Computed values

crystal; symmetry; case; theory; remark; result; experiment
Li5HF4; R-3m; +1.5% biaxial strain in the (0001) plane; DD-RSH-CAM; doubtful: the k-mesh, or the interpolation on it, may be too coarse; computed smallest direct gap 9.745 eV; -
CdCuAgSiTe4; I-4; +0.8% biaxial strain in the (001) plane; HSE06; -; "computed smallest direct gap 1.120 eV; elastic strain energy 0.684 meV atom⁻¹; average in-plane stress (σxx + σyy)/2 (tensile > 0) 0.423 GPa"; -
lead zirconium oxide; P21/m; +2.4% uniaxial strain along [010]; vdW-DF3-opt2; -; computed smallest direct gap 3.147 eV; -
AgKC2N2; R-3m; -; HSE06; -; "computed smallest direct gap 4.724 eV; optical transition energy (median) 10.07 eV"; -
C6H10N2O4; Ibam; at 4.5 GPa; r2SCANh; -; computed smallest direct gap 2.234 eV; -
ordered Ge0.875Si0.125; P-4m2; -; HSE03; -; computed smallest direct gap 0.987 eV; -
Hf2TiSiO8; Cmm2; -1% biaxial strain in the (001) plane; PBEsol; -; computed smallest direct gap 2.133 eV; -
ordered BeSiP1.5Sb0.5; C2; on the lattice of Be2Si2P3As; LDA; -; computed smallest direct gap 0.517 eV; -
TiBr2I2; Cmmm; +5.4% shear strain between [001] and [100]; rev-vdW-DF2; -; computed smallest direct gap 0.200 eV; -
BiAuNa2; Cmcm; -; r²SCAN; -; computed smallest direct gap 0.613 eV; -
silver aluminum disulfide; R-3m; -; mBJ; -; computed smallest direct gap 3.236 eV; AgAlS2 (I-42d): band gap 3.13 eV (single crystal, room-temperature gap)
calcia; Pm-3m; at 2 GPa; HSE06; -; "computed smallest direct gap 4.841 eV; hole conductivity effective mass (directional harmonic mean) 0.716 m0"; CaO (Fm-3m) at ambient pressure: smallest direct gap 7.08 eV (assigned to Γ though others put the least direct gap at X, at an unstated temperature)
ordered Zn0.25Cd0.75S; Pm; -; r²SCAN; -; computed smallest direct gap 1.738 eV; -
AgC5N6H3; P21/c; -1.2% uniaxial strain along [001]; DD-r2SCANH; -; computed smallest direct gap 4.277 eV; -
C2H4N2NiSe4; P21/c; on the lattice of C2H4N2NiS4; r2SCAN+rVV10; -; computed smallest direct gap 1.265 eV; -
Cd2Hg2SeTe3; P3m1; -; PBE0-1/3; -; computed smallest direct gap 1.093 eV; -
carbon ditelluride; Pbcn; at 2 GPa; HSE06; -; computed smallest direct gap 0.784 eV; -
xenon tetrafluoride; I4/m; +1.5% shear strain between [001] and [110]; mBJ; -; computed smallest direct gap 5.399 eV; -
ZnSiSb2; Pna21; -; TM; -; computed smallest direct gap 0.530 eV; -
SbGa3Se4Te2; Cm; -; HSE06; -; computed smallest direct gap 1.829 eV; -
C6H12N2O8; P-1; at 2 GPa; r2SCAN+D3(BJ)-ATM; -; computed smallest direct gap 4.364 eV; -
PdSBr; C2/m; -; rev-vdW-DF2; -; computed smallest direct gap 0.870 eV; -
BeP2; P21/c; -; PBEsol0; -; computed smallest direct gap 2.435 eV; -
In2Mg2Se3Te2; P-3m1; -; HSE06+D3(BJ); -; computed smallest direct gap 2.186 eV; -
ordered ZrS1.5Se0.5; -; freestanding sheet; HSEsol; -; computed smallest direct gap 1.635 eV; -
Ga2S2ClI; Pmm2; -; HSE06; -; computed smallest direct gap 1.651 eV; -
ordered CdAlSi0.5Ge0.5O4F; C2; -0.8% uniaxial strain along [010]; DSH; -; computed smallest direct gap 6.277 eV; -
TeAsBr; P3m1; -; CAM-B3LYP; -; computed smallest direct gap 3.712 eV; -
SnGeBi4Se8; -; sheet, +1% biaxial strain in its plane; HSEsol; doubtful: the gap is so narrow that the bands may be crossed or inverted; computed smallest direct gap 0.379 eV; -
SnCu2BeS4; I-42m; -; r²SCAN; -; computed smallest direct gap 0.372 eV; -
ordered K0.6Na0.4Br; I4/mmm; -; evGW@r2SCAN; -; computed smallest direct gap 7.365 eV; -
Ge2Bi2S5; P-3m1; +1.2% biaxial strain in the (0001) plane; r2SCANh; -; "computed smallest direct gap 1.147 eV; optical transition energy (median) 3.313 eV"; -